{"formula": "La2Cu2I", "sg": "P-6m2", "case": "on the lattice of La2Ni2I", "xc": "PBEsol", "ab-plane electron-phonon resistivity at 300 K [μΩ cm]": 59.48, "phonon-limited electrical resistivity ρc at 300 K [μΩ cm]": 146.0, "electron-phonon coupling constant λ": 0.527, "electron mean free path at 300 K [nm]": 2.860}
{"formula": "YRu2GaSi", "sg": "I4mm", "xc": "r²SCAN", "ab-plane electron-phonon resistivity at 300 K [μΩ cm]": 31.09, "phonon-limited electrical resistivity ρc at 300 K [μΩ cm]": 173.9, "electron-phonon coupling constant λ": 0.203, "electron mean free path at 300 K [nm]": 8.716}
{"formula": "ZnCoB", "sg": "P4/nmm", "xc": "r²SCAN", "ab-plane electron-phonon resistivity at 300 K [μΩ cm]": 12.82, "phonon-limited electrical resistivity ρc at 300 K [μΩ cm]": 22.84, "electron-phonon coupling constant λ": 0.242, "electron mean free path at 300 K [nm]": 13.02}
{"formula": "Ti2Zn2InGa", "sg": "P-6m2", "xc": "PBEsol", "remark": "doubtful", "ab-plane electron-phonon resistivity at 300 K [μΩ cm]": 51.33, "phonon-limited electrical resistivity ρc at 300 K [μΩ cm]": 37.67, "electron-phonon coupling constant λ": 0.105, "electron mean free path at 300 K [nm]": 12.92}
{"formula": "Sc2Zr2Cd", "sg": "I4/mmm", "xc": "r²SCAN", "ab-plane electron-phonon resistivity at 300 K [μΩ cm]": 53.73, "phonon-limited electrical resistivity ρc at 300 K [μΩ cm]": 199.9, "electron-phonon coupling constant λ": 0.610, "electron mean free path at 300 K [nm]": 3.148}
{"formula": "PtPd", "sg": "P63/mmc", "case": "on the lattice of PtAu", "xc": "PBEsol", "ab-plane electron-phonon resistivity at 300 K [μΩ cm]": 17.11, "phonon-limited electrical resistivity ρc at 300 K [μΩ cm]": 42.16, "electron-phonon coupling constant λ": 0.593, "electron mean free path at 300 K [nm]": 3.060}
{"formula": "Zn2NiCu", "sg": "P4/mmm", "xc": "r²SCAN", "ab-plane electron-phonon resistivity at 300 K [μΩ cm]": 6.260, "phonon-limited electrical resistivity ρc at 300 K [μΩ cm]": 3.695, "electron-phonon coupling constant λ": 0.211, "electron mean free path at 300 K [nm]": 18.86}
{"formula": "Mg5PdAl", "sg": "P4/mmm", "xc": "r²SCAN", "ab-plane electron-phonon resistivity at 300 K [μΩ cm]": 6.491, "phonon-limited electrical resistivity ρc at 300 K [μΩ cm]": 8.269, "electron-phonon coupling constant λ": 0.247, "electron mean free path at 300 K [nm]": 19.78}
{"formula": "Pd5InSe", "sg": "P4/mmm", "xc": "PBEsol", "ab-plane electron-phonon resistivity at 300 K [μΩ cm]": 25.00, "phonon-limited electrical resistivity ρc at 300 K [μΩ cm]": 18.54, "electron-phonon coupling constant λ": 0.230, "electron mean free path at 300 K [nm]": 9.560}
{"formula": "NbW2Pd3", "sg": "P4/mmm", "xc": "r²SCAN", "ab-plane electron-phonon resistivity at 300 K [μΩ cm]": 16.54, "phonon-limited electrical resistivity ρc at 300 K [μΩ cm]": 16.97, "electron-phonon coupling constant λ": 0.479, "electron mean free path at 300 K [nm]": 7.054}
{"formula": "Ta2ZrN3", "sg": "P63/mmc", "case": "in the unit cell of Ta2NbN3", "xc": "r²SCAN", "ab-plane electron-phonon resistivity at 300 K [μΩ cm]": 19.39, "phonon-limited electrical resistivity ρc at 300 K [μΩ cm]": 57.03, "electron-phonon coupling constant λ": 0.631, "electron mean free path at 300 K [nm]": 6.331}
{"formula": "AlB2-type MgB2", "sg": "P6/mmm", "experimental value": "resistivity 9.6 μΩ cm (polycrystal, 300 K), electron–phonon coupling constant 0.9 (by McMillan's formula, from measured Tc and average phonon energy, mu* = 0.1 assumed)", "xc": "r²SCAN", "ab-plane electron-phonon resistivity at 300 K [μΩ cm]": 6.619, "phonon-limited electrical resistivity ρc at 300 K [μΩ cm]": 6.137, "electron-phonon coupling constant λ": 0.678, "electron mean free path at 300 K [nm]": 18.32}